First-principles data

When a TaReS2Te2(110) slab in Imm2, orthorhombic (15.3 Å film) is calculated with PBEsol, the average distance from each atom to its closest neighbor is 2.479 angstrom, the film thickness t from the outermost nuclear positions is 14.60 angstrom and the minimum atomic pair distance r_min is 2.312 angstrom.

We ran r²SCAN on the (11-20) surface of Li2Zn2PAs in R3m (6.2 Å film) (remark: doubtful: it includes the strain energy of another functional's geometry) and found that its surface energy σ is 0.6 J/m2.

When Al-site Ga in B2 NiAl in Pm-3m, cubic (1 in 16) is calculated with r²SCAN (remark: doubtful: it includes the strain energy of another functional's geometry), the energy of substitution is 0.6 eV.

We ran RPBE on a RhCo(11-20) slab in P-6m2, hexagonal (8.0 Å film) (remark: doubtful: it includes the strain energy of another functional's geometry) and found that its surface energy σ is 2.3 J/m2.

When Al-site Cd (site 2 of 2) in In3Al2PAs4 in Cm, monoclinic (1 in 6) is calculated with PBEsol, the a is 7.237 angstrom, the b-axis lattice constant is 4.182 angstrom, the cell length c is 17.16 angstrom, the mean dopant–neighbour distance over the 4 closest atoms is 2.622 angstrom and the relative change in mean atomic volume is 0.985 %.

When a covellite CuS(0001) slab (13.7 Å film) is calculated with PBEsol, the E_vac − EF is 3.8 eV.

We ran revPBE on the (0001) surface of W3Re in R-3m (5.4 Å film) and found that its electronic density of states near the Fermi level (within about 0.2 eV) is 0.843 states/eV per atom.

We ran PBE+D3(BJ) on Ga2TeSe in P-3m1 and found that its cell volume per atom is 27 Å³ per atom.

We ran PBE on Sr-site Zr in C14 SrMg2 (25% Zr) and found that its electronic density of states near the Fermi level (within about 0.4 eV) is 0.939 states/eV per atom.

In experiments on the (111) surface of W (Im-3m), the work function is 4.41 eV (bcc, (111) face). When a W(111) slab (14.6 Å film) is calculated with PBEsol, the E_vac − EF is 4.3 eV.

When a 2D form of NbS2 in P63/mmc, hexagonal (1 layer) is calculated with PBE+D3(BJ), the electronic density of states near the Fermi level (within about 0.2 eV) is 0.859 states/eV per atom.

Experiment gives TiS3 (P21/m) a band gap of 1.3 eV. We ran HSE06 on TiS3 in P21/m, monoclinic and found that its calculated smallest direct gap is 1.145 eV.

Experimentally, bulk AgCuS (room-temperature orthorhombic (beta), Cmc21) has a band gap of 0.9 eV (optical diffuse reflectance). When an AgCuS(010) slab in Cmcm, orthorhombic (3.4 Å film) is calculated with LAK, the calculated bandgap energy is 1.6 eV.

When a Ta2NbC3(010) slab in Immm, orthorhombic (6.7 Å film) is calculated with PBE (remark: doubtful), the electronic density of states near the Fermi level (within about 0.2 eV) is 0.354 states/eV per atom.

As measured, LaSe (Fm-3m) has a volume of 27.60 Å³/atom (diffraction). We ran LDA on rock-salt LaSe in Fm-3m, cubic and found that its cell volume per atom is 27 Å³ per atom.

We ran r²SCAN on an ordered Sn0.5Ge0.25Si0.25(11-20) slab in R3m, rhombohedral (6.4 Å film, hydrogen-capped) and found that its electron affinity (EA) is 3.5 eV.

As measured, WO2Cl2 (Cc) has a band gap of 2.8 eV (UV-vis diffuse reflectance). When WO2Cl2 in Pmc21 is calculated with HSE06@PBE, the calculated bandgap energy is 3.3 eV.

We ran PBEsol on a neutral vacancy on the Hf sublattice in ordered Hf0.5Ti0.5C in R-3m, rhombohedral (28-atom cell) and found that its average outward relaxation of the first-neighbor shell around the defect is 0.066 angstrom and its max. displacement of host atoms is 0.068 angstrom.

We ran PBEsol on a LiNiOS(11-20) slab in P3m1, trigonal (6.0 Å film) and found that its average distance from each atom to its closest neighbor is 1.926 angstrom, its film thickness t from the outermost nuclear positions is 5.336 angstrom and its minimum atomic pair distance r_min is 1.851 angstrom.

When Cd3HgZn2Te6 in P1, triclinic is calculated with Stillinger-Weber (force field), the GH is 19.16 GPa, the VRH Young's modulus is 50.45 GPa, the largest normal-mode wavenumber at the simulation cell's Brillouin-zone center is 260.2 cm-1, the ΔE_mix vs. Cc Cd2ZnTe3 and Cc Hg2ZnTe3 is -0.052 meV atom⁻¹, the Poisson's ratio νH in the Hill approximation is 0.317 and the longitudinal sound velocity vl (polycrystalline) is 3.392 km/s.

When a 2D form of PtSeTe is calculated with HSE06@PBE, the calculated bandgap energy is 1.4 eV.

Experiment gives WSe2 (P63/mmc) a band gap of 1.2 eV (n-type). We ran PBEsol on the neutral H interstitial in 2H-WSe2 (24-atom cell) and found that its calculated widest band gap in the vicinity of the Fermi level is 0.517 eV and its calculated gap between the highest occupied and lowest unoccupied levels is 0.000 eV.

We ran PBE on a neutral vacancy on the Sb sublattice in Ag3Sb in Pmmn, orthorhombic (32-atom cell) and found that its average outward relaxation of the first-neighbor shell around the defect is -0.084 angstrom and its max. displacement of host atoms is 0.167 angstrom.

When a half-Heusler YPtBi(110) slab (9.5 Å film) is calculated with PBEsol (remark: doubtful: it includes the strain energy of another functional's geometry), the surface energy σ is 1.2 J/m2.